Calculated properties

With DD-RSH-CAM, we obtain for LiSO3F in #12 ((001) biaxial strain, ε = -1.5%) a computed lowest direct band-gap energy E_dir of 12.07 eV.

Calculations on ordered In1.5Ga0.5S3 in #146 with r2SCAN+D3(BJ)-ATM yield a computed lowest direct band-gap energy E_dir of 1.219 eV.

With HSE06, we obtain for AlGa2PSb2 in I-4m2 a computed lowest direct band-gap energy E_dir of 1.260 eV and a m_h* (harmonic average over directions) of 0.164 mₑ.

With HSE06, we obtain for AlGa2Sb3 in #157 a computed lowest direct band-gap energy E_dir of 0.786 eV.

Calculations on SnHgAg2S3Se in #8 (ε_[010] = -1%, uniaxial) with PBE0-1/3 yield a computed lowest direct band-gap energy E_dir of 2.006 eV.

Calculations on GaCd2LiS4 in #121 ((001) biaxial strain, ε = -1.5%) with HSE03 yield a computed lowest direct band-gap energy E_dir of 2.827 eV, a strain energy per atom of 1.625 meV per atom and an avg. in-plane stress (+ = tension) of -0.770 GPa.

Calculations on RbRhS2 in R-3m (on the lattice of KRhS2) with r2SCANh yield a computed lowest direct band-gap energy E_dir of 2.223 eV.

With HSE06, we obtain for ordered Ba0.5Ca0.5Te in #123 (in the SrCaTe2 lattice) a computed lowest direct band-gap energy E_dir of 2.057 eV.

With DD-r2SCANH, we obtain for Li3AgBr4 in I-42m a computed lowest direct band-gap energy E_dir of 6.290 eV.

With HSE06, we obtain for MgHgS2 in Pmc21 a computed lowest direct band-gap energy E_dir of 2.105 eV.

Calculations on KSbS2 in #15 (ε_[010] = -0.75%, uniaxial) with HSE06 yield a computed lowest direct band-gap energy E_dir of 2.321 eV. In experiments on unstrained KSbS2 (C2/c), the band gap is 1.67 eV (polycrystal, 300 K, database entry flagged as not calculated).

With revPBE0, we obtain for zincblende ZnSe in #216 ((110) biaxial strain, ε = -2%) a computed lowest direct band-gap energy E_dir of 3.179 eV. When unstrained ZnSe (zincblende, F-43m) is measured, the band gap is 2.7 eV (298 K).

With mTASK, we obtain for HfZrGe2O8 in I-4m2 a computed lowest direct band-gap energy E_dir of 6.432 eV.

Calculations on SnGe2Si5 in I-42m with r²SCAN yield a computed lowest direct band-gap energy E_dir of 0.707 eV.

With GW (G0W0@r2SCAN), we obtain for orthorhombic SnS in #62 (+3% equibiaxial strain in (001), other strain components zero) a computed lowest direct band-gap energy E_dir of 2.139 eV. When unstrained SnS (orthorhombic, Pnma) is measured, the smallest direct gap is 1.3 eV (approximate).

With HSE06, we obtain for ordered AlSi0.25Ge0.75P in #8 a computed lowest direct band-gap energy E_dir of 1.376 eV.

With HSE06, we obtain for NaLiZnSiSe4 in Pc a computed lowest direct band-gap energy E_dir of 3.534 eV.

With LC-ωPBE, we obtain for TiSi3C4 in #38 a computed lowest direct band-gap energy E_dir of 7.537 eV.

With HSE06, we obtain for Ga2GeSe in #122 (at 8 GPa) a computed lowest direct band-gap energy E_dir of 1.825 eV.

Calculations on ZrHf2Ba3O9 in #65 with HSE06 yield a computed lowest direct band-gap energy E_dir of 5.189 eV.

With HSE06, we obtain for Mo2WSe2Te4 in #156 ((0001) biaxial strain, ε = -1%) a computed lowest direct band-gap energy E_dir of 0.999 eV.

Calculations on Bi2BaTe4 in #166 with HSE12 yield a computed lowest direct band-gap energy E_dir of 1.163 eV.

With HSE06, we obtain for InLaSe2 in #4 a computed lowest direct band-gap energy E_dir of 0.555 eV.

With HSEsol, we obtain for HfTeSe in C2/m a computed lowest direct band-gap energy E_dir of 0.534 eV.

With OFR2, we obtain for WIn6O12 in #148 ((0001) biaxial strain, ε = -1.5%) a computed lowest direct band-gap energy E_dir of 2.245 eV.

With evGW0@r2SCAN, we obtain for rhombohedral TiBaO3 in #160 (+1.5% [11-20] uniaxial strain, lateral dimensions fixed) a computed lowest direct band-gap energy E_dir of 4.804 eV. Experimentally, unstrained TiBaO3 (tetragonal, P4mm) has a smallest direct gap of 3.05 eV (single crystal, 298 K, from k^2 extrapolation, optical absorption edge).

Calculations on NaBGeO4 in #82 with r²SCAN yield a computed lowest direct band-gap energy E_dir of 5.563 eV.

Calculations on AuNbF6 in Fm-3m with HSE06 yield a computed lowest direct band-gap energy E_dir of 4.206 eV.

Calculations on HfCd6O8 in #225 with HISS yield a computed lowest direct band-gap energy E_dir of 2.516 eV, a m_h* (harmonic average over directions) of 0.776 mₑ, a polycrystalline shear modulus in the Voigt-Reuss-Hill approximation of 51.84 GPa, a polycrystalline Young's modulus (Hill) of 138.1 GPa, an elastic tensor component C11 of 195.2 GPa and an elastic tensor component C12 of 108.0 GPa.

With HSE06, we obtain for Sn2Pb3ZnTe6 in #12 a computed lowest direct band-gap energy E_dir of 0.780 eV.

With HSE06, we obtain for CaZnOS in P63mc (-0.75% uniaxial strain along [11-20]) a computed lowest direct band-gap energy E_dir of 4.051 eV. As measured, unstrained CaZnOS (hexagonal, P63mc) has a band gap of 3.7 eV.

With PBEsol+D3, we obtain for Na6K3As2P in #71 ((010) biaxial strain, ε = +3%) a computed lowest direct band-gap energy E_dir of 0.393 eV.